Calculated properties

We ran PBE on rhombohedral SrTiO₃ (strontium titanium trioxide) [R3m] (+1.5% biaxial strain parallel to (112̄0)) and found that its c lattice constant is 6.963 angstrom and its ρ_calc is 4.832 g/cc. In the lab, unstrained SrTiO3 (Pm-3m) shows a density of 5.122 g/cm³ (293 K). We ran PBEsol on monoclinic PtPd₂NiSi₄ [Pm] and found that its near-Fermi-level density of states (DOS, window half-width ≈ 0.2 eV) is 0.268 states/eV per atom. When Ca5OSe4 [I4/mmm] is calculated with PBEsol, the mean atomic volume is 23.3 Å³ per atom. When R-phase bismuth iron oxide ((0001) biaxial strain, ε∥ = -2.25%, ε⊥ = 0) is calculated with HSE06, the net magnetic moment μ is 0.00 Bohr magnetons per atom. When BiFeO3 (perovskite) is measured, the saturation moment per atom is 0.01 μB (in a saturating field, 5 K, weak ferromagnetism of canted antiferromagnet, epitaxial film, SQUID magnetometry). We ran r²SCAN on tetragonal TiRuO₄ [P4̄2₁m] and found that its cell length a is 4.611 angstrom, its c lattice constant is 5.912 angstrom, its ρ_calc is 5.626 g/cc, its mean nearest-neighbour distance is 1.932 angstrom, its d_min(Ru–first shell) is 1.933 angstrom and its longest Ru–neighbour distance in the first coordination sphere is 2.018 angstrom. We ran PBE on tetragonal NbNO [I4₁md] and found that its mean atomic volume is 13.4 Å³ per atom. Experiment gives NbNO (P21/c) a volume of 10.65 Å³/atom (diffraction). When orthorhombic NbWMoSi₆ [Fmm2] is calculated with PBEsol, the enthalpy of formation is -0.54 eV per atom. When trigonal EuSiCO [P3m1] is calculated with LDA, the enthalpy of formation is -0.46 eV per atom. We ran PBE on TaMo3Se8 [P-6m2] (+1.6% biaxial strain in the (0001) plane) (remark: doubtful) and found that its near-Fermi-level density of states (DOS, window half-width ≈ 0.4 eV) is 0.196 states/eV per atom. We ran PBEsol on trigonal ordered Mg₀.₅Zn₀.₅O [P3m1] (P = 6 GPa) and found that its cell length a is 3.232 angstrom, its c lattice constant is 5.028 angstrom, its ρ_calc is 4.443 g/cc, its mean nearest-neighbour distance is 1.946 angstrom, its d_min(O–first shell) is 1.937 angstrom and its longest O–neighbour distance in the first coordination sphere is 1.962 angstrom. We ran LDA on orthorhombic ordered Pt₂Si₀.₅Ge₂.₅ [Imm2] (fixed Sn₄SiGe₅ cell) (remark: doubtful: a control may not isolate what it is meant to, or may not be quite as described) and found that its near-Fermi-level density of states (DOS, window half-width ≈ 0.2 eV) is 0.574 states/eV per atom. We ran HSE03 on cubic HgSe (mercury(II) selenide) [Fm3̄m] (fixed PbSe cell) and found that its computed band gap is 0.00 eV. In the lab, unstrained HgSe (F-43m) shows a band gap of 0.0 eV (zero-gap material). When trigonal Al₃B₃N₄Sb₂ [P3m1] is calculated with optB88-vdW, the near-Fermi-level density of states (DOS, window half-width ≈ 0.4 eV) is 0.154 states/eV per atom. We ran PBEsol on tetragonal Hf₂GeSiO₈ [I4̄] and found that its electron band mass is 1.19 mₑ. We ran LDA on rhombohedral ordered In₀.₅Ga₀.₅P [R3̄m] and found that its near-Fermi-level density of states (DOS, window half-width ≈ 0.2 eV) is 0.551 states/eV per atom and its mean carrier speed at the Fermi energy is 7.203 10⁵ m/s. When orthorhombic WFe [Cmmm] (uniaxial [001] strain of +2%) is calculated with PBEsol, the mean atomic volume is 13.5 Å³ per atom.